At the vdW-DF level, Cr2Fe2C in P4/mmm (remark: doubtful) shows a cell volume per atom of 10.7 Å³/atom.

According to PBEsol, lithium nickel oxide in C2/m, #12 (under biaxial strain of +1.5% in the (100) plane) has a cell volume per atom of 8.4 Å³/atom.

According to PBE+D3(BJ), Mo1 S2 Se2 W1 in P-6m2, #187 has a cell volume per atom of 18.5 Å³/atom.

Experiment gives unstrained LiMnPO4 (Pnma) a volume of 10.81 Å³/atom (diffraction). At the PBE level, olivine lithium manganese phosphate (under biaxial strain of +2.4% in the (001) plane) shows a cell volume per atom of 11.4 Å³/atom.

At the PBEsol level, Ga2 In1 N3 in P3m1, #156 (under biaxial strain of -2% in the (0001) plane) shows a cell volume per atom of 12.3 Å³/atom.

At the PBEsol level, Hf3 Zr1 in Pmm2, #25 (under biaxial strain of -1.2% in the (010) plane) shows a cell volume per atom of 21.5 Å³/atom.

Measurements on F6 Ni1 Pt1 (R-3) find a volume of 12.00 Å³/atom (diffraction). At the LDA level, F6 Ni1 Pt1 in R-3, #148 shows a cell volume per atom of 11.0 Å³/atom.

When unstrained GaAs (F-43m) is measured, the volume is 22.59 Å³/atom (diffraction). According to LDA, cubic gallium arsenide (under biaxial strain of -1% in the (001) plane) has a cell volume per atom of 21.8 Å³/atom.

At the PET-OMat-S (machine-learned potential) level, FePbGeTaO6 in F-43m shows a cell volume per atom of 12.3 Å³/atom.

According to SevenNet-0 (machine-learned potential), Pb2ZrTiO6 in R3m has a cell volume per atom of 14.0 Å³/atom.

As measured, unstrained PbO (P4/nmm) has a volume of 19.64 Å³/atom (diffraction). According to r2SCAN+D3(BJ), α-PbO in P4/nmm (-1% biaxial strain in the (001) plane) has a cell volume per atom of 19.7 Å³/atom.

As measured, unstrained HgGa2S4 (I-4) has a volume of 22.21 Å³/atom (diffraction). At the PBEsol level, defect chalcopyrite mercury thiogallate (under uniaxial strain of -1% in the [001] direction) shows a cell volume per atom of 22.1 Å³/atom.

In experiments on LiBr (Fm-3m), the volume is 20.81 Å³/atom (diffraction). At the PBE level, wurtzite lithium bromide shows a cell volume per atom of 25.9 Å³/atom.

According to rev-vdW-DF2, As3 B5 Ga1 N3 in P-6m2, #187 has a cell volume per atom of 13.9 Å³/atom.

According to revPBE, Ca1 F2 O2 Ti1 in R3m, #160 has a cell volume per atom of 12.2 Å³/atom.

According to SevenNet-0 (machine-learned potential), B4 Hf1 Mg1 in Pmmm, #47 has a cell volume per atom of 9.8 Å³/atom.

According to PET-OMAD-S (machine-learned potential), InBSb2 in P-4m2 (+2% biaxial strain in the (001) plane) has a cell volume per atom of 25.7 Å³/atom.

At the PBE level, As3 Ga5 P2 in I-4m2, #119 (under uniaxial strain of +0.5% in the [100] direction) shows a cell volume per atom of 22.6 Å³/atom.

Measurements on IrO2 (P42/mnm) find a volume of 10.68 Å³/atom (diffraction). At the PBEsol level, rutile-type iridium oxide shows a cell volume per atom of 10.5 Å³/atom.

At the PBE level, Ga1 P2 Y1 in P3m1, #156 shows a cell volume per atom of 26.3 Å³/atom.

At the EAM (force field) level, B2 PdAl in Pm-3m shows a cell volume per atom of 16.1 Å³/atom.

At the PET-OMat-S (machine-learned potential) level, Hf1 N2 Zr1 in P4/mmm, #123 shows a cell volume per atom of 11.9 Å³/atom.

At the SevenNet-0 (machine-learned potential) level, Ag3 Ba2 La1 O6 in P4/mmm, #123 (under biaxial strain of +4.5% in the (110) plane) shows a cell volume per atom of 19.4 Å³/atom.

According to PBEsol, In1 O8 Si2 V1 in I-4m2, #119 has a cell volume per atom of 10.2 Å³/atom.